First-principles data

compound & space group & case & theory & remark & result & measured \\
\hline
ordered Si$_{0.5}$Ge$_{0.5}$ & Pmma & - & PBEsol & - & ΔE$_{f}$ 0.01 eV/atom & - \\
AlScGaInO$_{6}$ & Cm & +2.4% biaxial strain in the (001) plane & PBEsol & - & volume 12.2 Å^3/atom & - \\
ZrSiC$_{2}$ & P3m1 & - & PET-OMat-S (machine-learned potential) & - & single-crystal elastic constant C44 14.87 GPa; Poisson's ratio (Hill) 0.365 & - \\
AlIn$_{2}$P$_{2}$As & P3m1 & - & PET-OMat-S (machine-learned potential) & - & minimum optical phonon frequency ω$_{min}$ at the Γ point (imaginary modes negative) 44.67 cm⁻¹ & - \\
cubic perovskite TiSrO$_{3}$ & - & - & PBEsol & - & volume 11.8 Å^3/atom & volume = 11.85 Å³/atom (diffraction) \\
SnPbO$_{3}$ & Imma & - & PBEsol & - & hole effective mass (harmonic mean over directions) 1.549 m₀ & - \\
ZrSeTe & P3m1 & - & r2SCAN+rVV10 & - & volume 28.5 Å^3/atom & - \\
Fe$_{2}$Sr$_{2}$O$_{5}$ & P4/mmm & - & rVV10 & - & DOS near E$_{F}$ (about ±0.2 eV) 0.322 states/eV per atom; spin polarization near the Fermi level -73.71 %; largest local magnetic moment (spin contribution) 3.220 Bohr magnetons & Fe2Sr2O5 (Pnma): ordered moment = 4.5 μB (for Fe, 77 K) \\
kyanite (Al$_{2}$SiO$_{5}$) & - & - & HSE06@PBE & - & calculated energy band gap 7.73 eV & band gap = 9.4 eV (kyanite, 300 K, normal-incidence specular reflectance) \\
Pb$_{3}$Ge$_{3}$WO$_{12}$ & R3 & -1% biaxial strain in the (0001) plane & PBEsol & - & calculated E$_{g}$ (direct) 3.665 eV & - \\
AsSb3Se3Te3 & R3m & - & GW (G0W0 from PBE) & doubtful: the step to a band edge, which was taken from another method's bands, may not hold here & calculated energy band gap 0.15 eV & - \\
VCeO$_{3}$ & Pm$\bar{3}$m & - & TPSS & doubtful & magnetization M 0.59 μB per atom & - \\